DFT results

According to RPA@r2SCAN, H6PbPt (R-3m) has a formation energy of 0.11 eV/atom.
According to r²SCAN, Ir8Ni (I4/mmm) has a volume of 14.0 Å³/atom.
At the SOGGA level, NiCu8In5 (Amm2) shows a volume of 14.5 Å³/atom.
At the r²SCAN level, KGeO2H (Cmcm) shows a formation energy of -1.05 eV/atom.
According to GGA-PBEsol, CdCl6In2Mg (R3) has a mean electron effective mass of 0.55 m_e.
At the r²SCAN level, BaCuLuS2Te (Cmcm) shows a volume of 26.6 Å³/atom.
At the HSE03 level, fcc molybdenum shows a calculated band gap of 0.00 eV. Measurements on Mo (phase not stated) find a band gap of 0 eV (a metal, no gap).
According to HLE17, AuInNi4 (Cmmm) has a calculated band gap of 0.00 eV.
At the QSGW level, pyrite-type GeN2 (-1% biaxial strain parallel to (001)) shows a calculated band gap of 4.84 eV.
According to HSE, tetragonal copper cadmium germanium selenide (-3% biaxial strain parallel to (100)) has a calculated band gap of 0.90 eV. When unstrained Cu2CdGeSe4 (α, stannite type, I-42m) is measured, the band gap is 1.2 eV.
According to PET-OMat-S (machine-learned potential), Al3In4NSb6 (R3m) has a volume of 30.8 Å³/atom.
At the r²SCAN level, Ir3Al (I4/mcm) (at 15 GPa) shows a change in volume of -4.354 %.
According to optB88-vdW, Ni2CdZn2Se5 (I-4m2) (remark: doubtful: it includes the strain energy of another functional's geometry) has a formation energy of -0.37 eV/atom.
At the TM level, Ag2BaMgO8V2 (P-3) shows a hole mass (harmonic mean over directions) of 2.186 m_e.
At the GGA-PBEsol level, NbIr8 (I4/mmm) shows a volume of 14.3 Å³/atom.
At the PET-MAD-S 1.6 (machine-learned potential) level, PbV5 (Cmmm) shows a bulk modulus of 159 GPa.
At the HSE06+D3(BJ) level, SnTiS2Se2 (P-1) (on the lattice of SnSiS2Se2) shows a calculated band gap of 0.00 eV.
According to r²SCAN, As2CaFeO6 (R3) has a calculated band gap of 0.67 eV.
According to HSE12, PtSn4 (Ccce) (-0.5% uniaxial strain along [100]) has a calculated band gap of 0.00 eV. As measured, unstrained PtSn4 (orthorhombic PtSn4 type, Ccce) has a band gap of 0 eV (metallic, no gap).
According to GGA-PBEsol, Zr3VC3N (R3m) has a volume of 11.5 Å³/atom.
According to GGA-PBEsol, InAl3N2As2 (Cmm2) has a density of states within about 0.2 eV of the Fermi level of 0.227 states/eV per atom.
At the GGA-PBEsol level, Ca2B2SiO7 (P-421m) shows a mean electron effective mass of 0.56 m_e.
According to HSE, CuGaInPt (F-43m) (remark: without LO-TO splitting) has a highest zone-center phonon frequency of 159 cm-1.
According to EAM (force field), Cu5Mo (Cmmm) (remark: doubtful: it relaxed to a cell whose proportions differ from the given one's by over 8%) has a bulk modulus of 133 GPa.
At the GGA-PBEsol level, Mg6PtRh2 (P-3m1) (-1% biaxial strain parallel to (0001)) shows a density of states within about 0.2 eV of the Fermi level of 0.291 states/eV per atom, an energy relative to the unstrained cell of 2.125 meV/atom and a mean in-plane stress, positive in tension of -2.084 GPa.
According to GGA-PBEsol, Co2InNb2 (P4/mbm) (+3% strain applied along the [100] axis) has a volume of 15.0 Å³/atom.
At the AK13 level, Ge2PbSSe2 (Imm2) (pressure: 6 GPa) (remark: doubtful) shows a refractive index at 589 nm of 5.257.
At the optB88-vdW level, PtW8 (I4/mmm) (pressure: 8 GPa) shows a density of states within about 0.2 eV of the Fermi level of 0.807 states/eV per atom.
At the GGA-PBEsol level, Nb4TaW5 (P4/mmm) shows a lowest optical phonon at the zone centre (negative if imaginary) of 44.51 cm⁻¹.
According to HSE06+D3(BJ), AsBGaN (Cmm2) has a calculated smallest direct gap of 1.301 eV.
According to r²SCAN, Ag5Au2 (I4/mmm) (-1% biaxial strain parallel to (100)) (remark: doubtful: the k-mesh, or the interpolation on it, may be too coarse) has a density of states within about 0.2 eV of the Fermi level of 0.230 states/eV per atom.
At the PBE+U level, CoO8Sr4V (Pmmn) shows a largest spin moment on one atom of 2.230 μB.